WC gives wurtzite GaN a mean atomic volume of 11.4 Å³/atom. Experiment gives it a volume of 11.52 Å³/atom (diffraction).